DFT results

| Crystal | Symmetry | System | Theory | Remark | Result | measured |
|---|---|---|---|---|---|---|
| Fe9Pt2Pd | P4/mmm | +4.5% biaxial strain in the (100) plane | DFT-PBE | - | DOS near E$_F$ (about ±0.4 eV) 0.975 states/eV per atom; spin polarisation near the Fermi level -57.42 %; maximum site-projected spin moment 2.857 μB; strain energy -0.194 meV atom⁻¹; avg. in-plane stress (+ = tension) -0.108 GPa | - |
| PbGe$_3$ | P$\bar{4}$m2, tetragonal | - | DFT-PBEsol | - | formation enthalpy 0.19 eV/atom | - |
| tetragonal BaTiO$_3$ | P4mm, tetragonal | - | SevenNet-0+D3(BJ) (machine-learned potential) | - | atomic volume 13.1 Å^3/atom | volume = 12.81 Å³/atom (298 K, diffraction) |
| AlNbO4 | Pbcn | +1.2% biaxial strain in the (001) plane | DFT-r2SCAN | - | m$_e$* 1.09 m_e | - |
| Zr$_2$NbCN$_2$ | Imm2, orthorhombic | - | DFT-PBEsol | - | calculated band gap 0.00 eV | - |
| GaNO$_4$ | I$\bar{4}$, tetragonal | - | mBJ | - | calculated smallest valence-to-conduction band gap at the same k-point 7.553 eV | - |
| SnHfO4 | P-421m | on the lattice of SnGeO4 | HSEsol | - | calculated smallest valence-to-conduction band gap at the same k-point 5.627 eV | - |
| LaBi$_2$O$_4$Cl | P4/mmm, tetragonal | under +2.25% shear between [110] and [001] | DFT-r2SCAN | - | m$_h$* (harmonic average over directions) 1.048 m_e; strain energy 0.372 meV atom⁻¹; σ$_{shear}$ 0.301 GPa | - |
| MnFeP$_2$Se$_6$ | - | two-dimensional (2D) nanosheet, in the MnFeP$_2$S$_6$ lattice | DFT-HSE06 | - | net spin moment 0.50 μ_B/atom | - |
| W2SO9 | Cmmm | - | DFT-PBE | - | lattice parameter a 7.288 angstrom; b-axis length 11.71 angstrom; c-axis lattice parameter 3.769 angstrom; calculated density 5.613 g/cm^3; average nearest-neighbor distance ⟨d$_{NN}$⟩ 1.779 angstrom; shortest bond length from O to its first coordination sphere 1.618 angstrom | - |
| 33R-SiC | R3m | -3% uniaxial strain along [1-100] | EDIP (force field) | - | atomic volume 10.2 Å^3/atom | unstrained SiC (P3m1): volume = 10.33 Å³/atom (diffraction) |
| CaMgZn4As4 | P2/m | +1.5% shear strain between [100] and [010] | DFT-PBEsol | - | average nearest-neighbor distance ⟨d$_{NN}$⟩ 2.561 angstrom; shortest bond length from As to its first coordination sphere 2.474 angstrom; distance from arsenic to the furthest atom in its first coordination sphere 2.961 angstrom | - |
| dhcp Al | P6$_3$/mmc, hexagonal | - | MACE-MPA-0 (machine-learned potential) | - | lowest zone-center optical phonon frequency (negative if imaginary) 80.40 1/cm | - |
| Ba$_2$Ge$_2$S$_3$Se$_3$ | C2/m, monoclinic | - | rev-vdW-DF2 | - | DOS near E$_F$ (about ±0.2 eV) 0.200 states/eV per atom | - |
| Li$_3$AgF$_4$ | R$\bar{3}$m, rhombohedral | - | SevenNet-l3i5+D3(BJ) (machine-learned potential) | - | single-crystal elastic constant C44 7.60 GPa | - |
| CuAu-I ordered InGaAs$_2$ | - | - | revPBE | doubtful | Hill shear modulus 29.34 GPa; Young's modulus E in the Hill approximation 73.59 GPa; single-crystal elastic constant C11 92.38 GPa; single-crystal elastic constant C12 20.74 GPa; single-crystal elastic constant C13 35.80 GPa; single-crystal elastic constant C33 79.13 GPa | - |
| Pt$_4$SeS$_7$ | - | two-dimensional (2D) nanosheet, strained +0.5% along both in-plane axes | HSE06@PBE | - | calculated band gap 2.46 eV | - |
| LaAgNi | P-6m2 | - | DFT-r2SCAN | - | DOS near E$_F$ (about ±0.2 eV) 0.663 states/eV per atom; mean carrier speed at the Fermi energy 3.748 10⁵ m/s | - |
| marcasite-type RuAs$_2$ | Pnnm, orthorhombic | uniaxial [010] strain of +1.5%, laterally clamped | SevenNet-l3i5 (machine-learned potential) | - | strain energy 3.416 meV atom⁻¹; uniaxial stress (+ tensile, − compressive) 4.221 GPa | - |
| Cu$_2$PbO$_2$ | C2/c, monoclinic | - | DFT-PBE | doubtful | m$_h$* (harmonic average over directions) 1.413 m_e | - |
| InYAl$_2$N$_4$ | P$\bar{4}$2m, tetragonal | - | DFT-PBEsol | - | calculated smallest valence-to-conduction band gap at the same k-point 1.848 eV | - |
| Hf4CN3 | Pm-3m | on the lattice of Nb4CN3 | AM05 | - | calculated band gap 0.00 eV | - |
| AuScNI | R3m, rhombohedral | - | r²SCAN+D3(BJ) | - | calculated density 8.403 g/cm^3; average nearest-neighbor distance ⟨d$_{NN}$⟩ 2.488 angstrom; lattice parameter a 3.624 angstrom; c-axis lattice parameter 19.96 angstrom; Sc-site bond length averaged over the 3 nearest neighbours 2.177 angstrom | - |
| FeCoNi | P3m1 | -1.5% uniaxial strain along [0001] | DFT-r2SCAN | - | net spin moment 1.73 μ_B/atom | unstrained Fe0.333Co0.333Ni0.333 (alloy, Fm-3m): saturation moment per atom = 1.702 μB (5 K, SQUID magnetometry) |
| Hf$_3$InN$_4$ | Pm$\bar{3}$m, cubic | - | DFT-PBEsol | - | polycrystalline longitudinal sound velocity 5.686 km/s; shear sound speed (polycrystalline) 3.114 km/s; elastic Debye temperature θ$_D$ 454.4 K | - |
| SbSBr | Pnma, orthorhombic | - | DFT-PBEsol | - | calculated smallest valence-to-conduction band gap at the same k-point 1.720 eV | band gap = 2.2 eV |
| zincblende CrSb | - | - | DFT (LDA) | - | net spin moment 1.50 μ_B/atom | - |
| CuFeSe$_2$ | P$\bar{4}$2m, tetragonal | +3% (001) biaxial strain | DFT-PBE | - | DOS near E$_F$ (about ±0.4 eV) 0.333 states/eV per atom; maximum site-projected spin moment 3.168 μB | - |
| NbWAl6 | P4/mmm | at 12 GPa | PET-OMat-S (machine-learned potential) | without LO-TO splitting | highest phonon wavenumber at q = 0 (without LO–TO splitting) 418 1/cm | - |
| double perovskite Ba$_2$ZnWO$_6$ | - | uniaxially strained by -1.2% along [110] | WC | - | strain energy 1.208 meV atom⁻¹; uniaxial stress (+ tensile, − compressive) -2.365 GPa | - |
| Sr$_2$SnS$_4$ | Ama2, orthorhombic | - | DFT-r2SCAN | - | calculated smallest valence-to-conduction band gap at the same k-point 3.086 eV | - |
| PbNdV$_2$O$_5$ | P4/mmm, tetragonal | - | r²SCAN+rVV10 | doubtful | DOS near E$_F$ (about ±0.2 eV) 0.568 states/eV per atom | - |